Calculated properties

## Hf2NiAl (space group Pmm2)
DFT-HSE06 results
lowest optical phonon at the zone centre (negative if imaginary): 53.10 cm⁻¹

## CsIBr2 (space group R-3m)
SCAN results
computed band gap: 2.09 eV

## Sr3Al2O6 (space group I4/mmm)
PET-MAD-S 1.6+D3(BJ) (machine-learned potential) results
lowest optical phonon at the zone centre (negative if imaginary): 103.2 cm⁻¹
mean lattice thermal conductivity at 300 K: 9.271 W/(m K)
lattice thermal conductivity across the c axis at 300 K: 10.71 W/(m K)
lattice thermal conductivity along the c axis at 300 K: 6.385 W/(m K)
mean lattice thermal conductivity at 300 K with a single isotope of each element: 9.304 W/(m K)

## tetragonal EuIr2Ti2 (space group I4/mmm)
DFT-PBEsol results
lowest optical phonon at the zone centre (negative if imaginary): 87.23 cm⁻¹

## rhombohedral BaS3Zr (space group R-3c)
DFT-r2SCAN results
mean electron effective mass: 0.35 electron masses

## tetragonal AlCaGa2Zn (space group I-4m2), (001)-plane biaxial strain: +3%
HISS results
remark: doubtful
energy relative to the unstrained cell: 15.45 meV/atom

## rhombohedral AlRhSr2 (space group R3m)
DFT-r2SCAN results
resistivity at 300 K: 20.1 μΩ cm

## monoclinic Ca2Ge3Pd2Ru2Si (space group C2)
AM05 results
remark: doubtful: it includes the strain energy of another functional's geometry
energy of mixing from CaPdRuGe2 and CaPdRuSi2 in the I-4m2 structure: -1.311 meV/atom

## monoclinic Al2GaP2Sb (space group Cm)
DFT-PBEsol results
remark: doubtful
hole mass (harmonic mean over directions): 0.387 m_e

## tetragonal IrPt4 (space group I4/m), +2% uniaxial deformation along [110]
DFT-PBEsol results
lowest optical phonon at the zone centre (negative if imaginary): 96.05 cm⁻¹

## Sr3AlIn2 (space group P4/mmm)
PET-OMat-S (machine-learned potential) results
remark: without LO-TO splitting
highest zone-center phonon frequency: 169 cm⁻¹

## orthorhombic Co2Mo (space group Cmcm), external pressure of 20 GPa
DFT-PBEsol results
density of states within about 0.2 eV of the Fermi level: 1.022 states/eV per atom

## HfSn4Se9Te (space group P3m1)
optB88-vdW results
formation energy: -0.48 eV per atom

## TaNi2B2 (space group I4/mmm), on the lattice of HfNi2B2
r2SCAN+rVV10 results
density of states within about 0.2 eV of the Fermi level: 0.608 states/eV per atom

## Ta2GaB (space group P63/mmc)
DFT-r2SCAN results
formation energy: -0.54 eV per atom

## orthorhombic Ge4Si5Sn (space group Imm2)
HSE12 results
volume: 22.3 Å³ per atom

## rhombohedral CGe2Si7 (space group R3m)
DFT-PBEsol results
remark: without LO-TO splitting
highest zone-center phonon frequency: 734 cm⁻¹

## trigonal Ni2Pt7 (space group P-31m), (11-20)-plane biaxial strain: +0.8%
DFT-HSE06 results
net magnetic moment: 0.55 μB per atom

## trigonal HgPdS2 (space group P3m1), keeping the PtHgS2 lattice
DFT-r2SCAN results
computed band gap: 0.17 eV

## orthorhombic GaIn2N4Sc (space group Cmmm)
DFT-r2SCAN results
lowest optical phonon at the zone centre (negative if imaginary): -54.75 cm⁻¹

## tetragonal AlCuHg2S4 (space group I-4)
DFT-HSE06 results
mean electron effective mass: 0.16 electron masses

## hexagonal CdTe, uniaxially strained by +1% along [0001], zero transverse strain
DFT (LDA) results
remark: without LO-TO splitting
highest zone-center phonon frequency: 151 cm⁻¹
experimental value: unstrained CdTe (F-43m): highest zone-centre phonon 141 cm⁻¹ (Raman scattering)

## Y2PdSn (space group Amm2)
DFT-r2SCAN results
density: 6.645 g/cm³
mean distance to the nearest neighbour: 2.968 Å
lattice constant a: 4.449 Å
lattice constant b: 4.037 Å
lattice constant c: 11.21 Å
mean distance from the Sn site to its 9 nearest neighbours: 3.071 Å

## MoVTe4 (space group P-6m2)
DFT (LDA) results
net magnetic moment: 0.13 μB per atom